Crystal & Symmetry & System & experimental value & Functional & Remark & Result \\
\hline
MnCoZn4 & P4/mmm & -2% uniaxial strain along [100] & - & PBEsol & - & theoretical band gap Eg 0.00 eV \\
In3P2As & Imm2 & - & - & TM & - & electron effective mass 0.04 mₑ \\
monoclinic Ag3NbS2TeSe & Cm, #8 & - & - & r2SCAN & - & density 4.875 g cm⁻³; average nearest-neighbour interatomic distance 2.472 Å; cell parameter a 8.413 Å; b lattice parameter 9.037 Å; cell parameter along the c axis 6.166 Å; angle between the a and c axes of the conventional cell 93.01 degrees \\
Sr2Ca2Mg2Sb2AsP & Cm & - & - & PBEsol & - & formation energy from the elements -1.00 eV atom⁻¹ \\
orthorhombic Hf3CO2 & Immm, #71 & - & - & HSE06 & - & D(E) averaged from about 0.2 eV below to about 0.2 eV above EF 0.246 states/eV per atom \\
In4NSbPAs & Cm & +0.75% uniaxial strain along [010] & - & HSE06 & - & strain-induced change in total energy 0.397 meV/atom; uniaxial normal stress (compression negative) 0.716 GPa \\
tetragonal Sc2MnAuC & P4/mmm, #123 & at 4 GPa & - & HSE06 & not the ground state & lowest zone-center optical phonon frequency (negative if imaginary) 87.06 1/cm \\
rhombohedral K2BaW2O8 & R-3m, #166 & - & - & WC & - & atomic volume 16.9 Å3/atom \\
gamma′-TiCo3 & - & -0.75% biaxial strain in the (001) plane & unstrained TiCo3 (Pm-3m): volume 11.38 Å³/atom (diffraction) & MACE-MPA-0 (machine-learned potential) & - & atomic volume 11.6 Å3/atom \\
rhombohedral Ta2B & R3m, #160 & - & - & PBEsol & - & lowest zone-center optical phonon frequency (negative if imaginary) -45.13 1/cm \\
orthorhombic Hf2InB2 & Cmmm, #65 & - & - & HSE06 & - & atomic volume 14.9 Å3/atom \\
Li3Ag & Cmmm & - & - & PBEsol & - & atomic volume 16.3 Å3/atom \\
TiMoGeC3 & P3m1 & +1.6% biaxial strain in the (0001) plane & - & OFR2 & - & D(E) averaged from about 0.4 eV below to about 0.4 eV above EF 0.199 states/eV per atom \\
cubic He & Pm-3n, #223 & - & - & LDA & - & lowest zone-center optical phonon frequency (negative if imaginary) 76.67 1/cm \\
monoclinic K4H2ClBr & P2/m, #10 & - & - & DD-RSH-CAM & - & theoretical band gap Eg 6.62 eV \\
orthorhombic GaAl2B2N5 & Imm2, #44 & - & - & PBEsol & - & longitudinal wave speed cL in a polycrystal 10.60 km s⁻¹; isotropic aggregate VS 6.245 km s⁻¹; Debye temperature from elastic constants 1005 K \\
rhombohedral NiZrO3 & R-3, #148 & - & - & MACE-MPA-0 (machine-learned potential) & without LO-TO splitting & highest-frequency Γ mode without LO–TO splitting 622 1/cm \\
LiCaBN2 & I-4m2 & - & - & HSE06 & - & density 1.761 g cm⁻³; average nearest-neighbour interatomic distance 1.726 Å; cell parameter a 4.248 Å; cell parameter along the c axis 8.968 Å; average Li-site bond length (4 nearest neighbors) 2.309 Å \\
hexagonal TiSiC2 & P6_3mc, #186 & -1.5% biaxial strain in the (10-10) plane & - & HSE06 & - & theoretical minimum direct band gap 1.677 eV \\
orthorhombic Sc2SiGe & Amm2, #38 & +1.12% shear strain between [010] and [001] & - & PBEsol & - & D(E) averaged from about 0.2 eV below to about 0.2 eV above EF 0.505 states/eV per atom; mean carrier speed at the Fermi energy 4.403 10⁵ m/s; strain-induced change in total energy 0.433 meV/atom; shearing stress 0.683 GPa \\
Hg3Zn2S4Te & R3m & - & - & Stillinger-Weber (force field) & - & atomic volume 24.6 Å3/atom \\
tetragonal BeSiN2 & I-42d, #122 & - & - & PBEsol & - & highest zone-center phonon frequency of the computed cell 961.6 1/cm \\
rhombohedral NaPt2S3 & R-3m, #166 & on the lattice of NaPt2Se3 & - & PET-OMAD-S+D3(BJ) (machine-learned potential) & doubtful: it relaxed to a cell whose proportions differ from the given one's by over 8% & lowest zone-center optical phonon frequency (negative if imaginary) 74.15 1/cm \\
rhombohedral TlScF6 & R-3, #148 & - & - & M06-SX & - & theoretical minimum direct band gap 7.055 eV \\